C15 Ir$_2$Sc by r2SCAN -> mean atomic volume 16.6 A^3/atom; vs measured: volume = 16.53 Å³/atom (diffraction)
CsFeS2 [I-42d] by PBE -> mean atomic volume 28.8 A^3/atom; vs measured: CsFeS2 (Immm): volume = 28.79 Å³/atom (diffraction)
cubic ordered Na$_{0.125}$Li$_{0.875}$ [Fm$\bar{3}$m] by r2SCAN -> mean atomic volume 23.1 A^3/atom
NaTaF6 [Fm-3m] by PBE0 -> mean atomic volume 18.7 A^3/atom
cubic Hg$_3$OCl [I2$_1$3] by r2SCAN+rVV10 -> mean atomic volume 22.5 A^3/atom; vs measured: Hg3OCl (C2/c): volume = 22.50 Å³/atom (diffraction)
orthorhombic AuFeMn$_2$Te$_4$ [P222$_1$] by r2SCAN -> mean atomic volume 30.0 A^3/atom
monoclinic Ge$_2$N$_2$ICl [Pc] by rev-vdW-DF2 -> mean atomic volume 22.2 A^3/atom
monoclinic CrMgO$_2$ [C2/m] by r2SCAN+U -> mean atomic volume 10.2 A^3/atom
orthorhombic BiPbNaTe$_3$ [Imm2] by r2SCAN+rVV10 -> mean atomic volume 32.8 A^3/atom
hexagonal UAgCaCl$_6$ [P$\bar{6}$] by r2SCAN+rVV10 -> mean atomic volume 22.6 A^3/atom
cubic SnPtY [F$\bar{4}$3m] by PBE -> mean atomic volume 24.6 A^3/atom
TlCs₂AsBr₆ [Fm3̄m] by r2SCAN -> mean atomic volume 38.0 A^3/atom
tetragonal ReCsCl$_4$ [P4/mmm] by r2SCAN+rVV10 -> mean atomic volume 38.3 A^3/atom
orthorhombic RhHfAs [Pnma] by r2SCAN -> mean atomic volume 16.2 A^3/atom
tetragonal Cr$_2$LuKO$_8$ [I$\bar{4}$] by r2SCAN -> mean atomic volume 12.5 A^3/atom
orthorhombic RuFeTi$_2$B$_2$ [Pmn2$_1$] by PBEsol -> mean atomic volume 10.8 A^3/atom
rhombohedral Sc$_3$FeO$_6$ [R32] by r2SCAN+U -> mean atomic volume 11.3 A^3/atom
BaReO3Cl3 [R3] by r2SCAN+rVV10 -> mean atomic volume 22.6 A^3/atom
rhombohedral RuRe$_3$V$_3$Si [R3m] by r2SCAN -> mean atomic volume 13.4 A^3/atom
tetragonal Zn$_2$SmLi$_5$ [P4/mmm] by r2SCAN -> mean atomic volume 20.1 A^3/atom
tetragonal VMnF$_6$ [P4$_2$nm] by r2SCAN+U -> mean atomic volume 13.4 A^3/atom
orthorhombic TiCuTlSe$_3$ [Cmcm] by HSE06 -> mean atomic volume 22.7 A^3/atom
KTiMnH7 [C2/m] by PBE -> mean atomic volume 9.1 A^3/atom
orthorhombic RhRb$_2$H$_5$ [Fmm2] by r2SCAN -> mean atomic volume 20.2 A^3/atom
cubic NbBaO$_3$ by PBE -> mean atomic volume 14.0 A^3/atom; vs measured: volume = 13.18 Å³/atom (diffraction)
monoclinic Gd(OH)$_3$·H$_2$O [P2$_1$] by r2SCAN+rVV10 -> mean atomic volume 8.1 A^3/atom
rhombohedral SiBO$_3$Cl [R$\bar{3}$] by optB86b-vdW -> mean atomic volume 16.8 A^3/atom
orthorhombic CoCsO$_2$ [Pna2$_1$] by r2SCAN+U -> mean atomic volume 18.1 A^3/atom
monoclinic MnCs$_2$O$_3$ [C2/m] by r2SCAN+U -> mean atomic volume 22.2 A^3/atom
tetragonal AgKSe [P4/nmm] by vdW-DF-cx -> mean atomic volume 25.3 A^3/atom; vs measured: volume = 25.84 Å³/atom (diffraction)
Cr3CNCl2 [R3m] by r2SCAN+rVV10 -> mean atomic volume 12.9 A^3/atom
trigonal Co$_3$La$_2$I [P$\bar{3}$m1] by r2SCAN -> mean atomic volume 23.9 A^3/atom